Simulation summary

crystal & symmetry & system & functional & remark & result & experiment \\
\hline
trigonal Ge3C & P-3m1, #164 & - & GGA-PBEsol & - & density 5.457 g/cm³; mean distance to the nearest neighbour 2.103 Å; lattice constant a 3.628 Å; lattice constant c 12.27 Å; mean distance from the C site to its 4 nearest neighbours 2.029 Å & - \\
Al5P3As2 & I-4m2 & -1.5% biaxial strain in the (110) plane & rSCAN & - & energy relative to the unstrained cell 4.120 meV/atom; mean in-plane stress, positive in tension -2.076 GPa & - \\
PtHgIn & R3m & - & PET-MAD-S 1.6 (machine-learned potential) & doubtful & volume 22 Å³/atom & - \\
orthorhombic ScGaAlN3 & Imm2, #44 & - & GW (G0W0 from PBEsol) & - & calculated band gap 3.0 eV & - \\
δ-Al3Pd2 & P-3m1, #164 & - & GGA-PBEsol & - & density 6.183 g/cm³; mean distance to the nearest neighbour 2.532 Å; lattice constant a 4.200 Å; lattice constant c 5.164 Å; mean distance from the Pd site to its 11 nearest neighbours 2.678 Å & density 6.132 g/cm³ (X-ray), a = 4.22, c = 5.15 Å (Ni2Al3 type (D5_13), hexagonal, X-ray diffraction) \\
hcp tantalum & P63/mmc, #194 & - & PET-MAD-S 1.6 (machine-learned potential) & - & volume 19 Å³/atom & Ta (P-421m): volume 18.41 Å³/atom (diffraction) \\
Na8CrAs4 & Fd-3m & - & GGA-PBE & - & formation energy -0.4 eV/atom & - \\
hexagonal ordered W0.5Mo0.5SSe & P-6m2, #187 & - & GFN1-xTB (tight binding) & - & elastic constant C13 11.99 GPa; elastic constant C33 78.56 GPa; elastic constant C44 9.44 GPa; Poisson's ratio (Hill average) 0.266 & - \\
cubic Ba2PbTiO6 & Fm-3m, #225 & - & MACE-MPA-0 (machine-learned potential) & - & shear modulus (Hill average) 72.59 GPa; Young's modulus (Hill average) 183.8 GPa; elastic constant C11 226.8 GPa; elastic constant C12 83.01 GPa; elastic constant C44 73.04 GPa; Poisson's ratio (Hill average) 0.266 & - \\
cubic NiSc & Pm-3m, #221 & +3% biaxial strain in the (001) plane, other dimensions held & GGA-PBEsol & - & lowest optical phonon at the zone centre (negative if imaginary) 174.3 cm⁻¹ & - \\
orthorhombic ordered W0.5Mo0.5N & Pmma, #51 & - & DFT-LDA & - & calculated band gap 0.0 eV & - \\
orthorhombic rubidium trisulfide (Rb2S3) & Cmc21, #36 & on the lattice of K2S3 & GGA-PBEsol & doubtful & hole mass (harmonic mean over directions) 1.928 m_e & - \\
cubic Ru2FeTa & Fm-3m, #225 & - & GGA-PBEsol & - & density 12.82 g/cm³; mean distance to the nearest neighbour 2.643 Å; lattice constant a 6.104 Å; mean distance from the Ta site to its 8 nearest neighbours 2.643 Å & - \\
cubic FeCo3 & Pm-3m, #221 & - & GGA-PBE & - & density of states within about 0.2 eV of the Fermi level 1.019 states/eV per atom; spin polarisation near the Fermi level -68.16 %; shear modulus (Hill average) 86.59 GPa; Young's modulus (Hill average) 227.4 GPa; elastic constant C11 264.9 GPa; elastic constant C12 171.6 GPa & - \\
Cr3Si-type V3As & - & +1.5% biaxial strain in the (110) plane & DFT-LDA & - & energy relative to the unstrained cell 7.022 meV/atom; mean in-plane stress, positive in tension 5.950 GPa & - \\
Sc4GaN5 & C2/m & - & r²SCAN+rVV10 & - & hole mass (harmonic mean over directions) 0.451 m_e & - \\
trigonal Te & P3221 & - & r²SCAN & - & mean electron effective mass 0.10 m_e & electron mass 0.08 m_e \\
WMoSe4 & Pmmn & -1.5% uniaxial strain along [001] & PBE0 & - & calculated band gap 2.0 eV & Mo0.5W0.5Se2 (monolayer, P63/mmc): optical gap 1.57 eV (monolayer, 300 K, photoluminescence) \\
orthorhombic KNaGeAs2 & Ima2, #46 & - & GGA-PBE & - & calculated band gap 0.7 eV & - \\
rhombohedral ordered Ga0.6Al0.4As & R3m, #160 & - & GGA-PBE & - & lattice constant a 4.061 Å; lattice constant c 49.71 Å; density 4.476 g/cm³; mean distance to the nearest neighbour 2.485 Å & - \\
monoclinic Co2Ni3Cu2 & Cm, #8 & +0.8% uniaxial strain along [001] & GGA-PBEsol & - & volume 11 Å³/atom & - \\
hexagonal lanthanum oxide & - & -2% uniaxial strain along [0001] & PET-OMat-S+D3(BJ) (machine-learned potential) & - & volume 16 Å³/atom & unstrained La2O3 (Ia-3): volume 18.62 Å³/atom (diffraction) \\
tetragonal RhCoAl4 & P4/mmm, #123 & - & GGA-PBEsol & - & density of states within about 0.2 eV of the Fermi level 0.435 states/eV per atom & - \\
BaNi8P4 & I4/m & - & GGA-PBE & - & formation energy -0.6 eV/atom & - \\
VTi3Si8 & Amm2 & - & GGA-PBEsol & - & volume 14 Å³/atom & - \\
rhombohedral AlGaO3 & R3c, #161 & - & r²SCAN & - & lowest optical phonon at the zone centre (negative if imaginary) 196.1 cm⁻¹; mean electronic relative permittivity 3.524; long-wavelength refractive index (mean over directions) 1.877; birefringence (extraordinary less ordinary index) -0.026 & - \\
tetragonal YScN2 & P4/mmm, #123 & -1.5% uniaxial strain along [100] & GGA-PBEsol & - & lowest optical phonon at the zone centre (negative if imaginary) -132.3 cm⁻¹ & - \\
tetragonal IrCuAl4 & P4/mmm, #123 & - & WC & - & density of states within about 0.2 eV of the Fermi level 0.408 states/eV per atom & - \\
CdMg3O4 & P3m1 & - & GGA-PBEsol & - & volume 13 Å³/atom & - \\
2H-LiNbS2 & P63/mmc, #194 & -3.6% uniaxial strain along [11-20] & CHGNet 0.3.0 (machine-learned potential) & - & lowest optical phonon at the zone centre (negative if imaginary) 37.87 cm⁻¹ & - \\
Zr2TiNbN4 & Pmmm & - & MACE-MPA-0 (machine-learned potential) & - & formation energy -1.5 eV/atom & - \\
trigonal WAlN2 & P3m1, #156 & -1.2% biaxial strain in the (0001) plane & GGA-PBEsol & - & volume 11 Å³/atom & - \\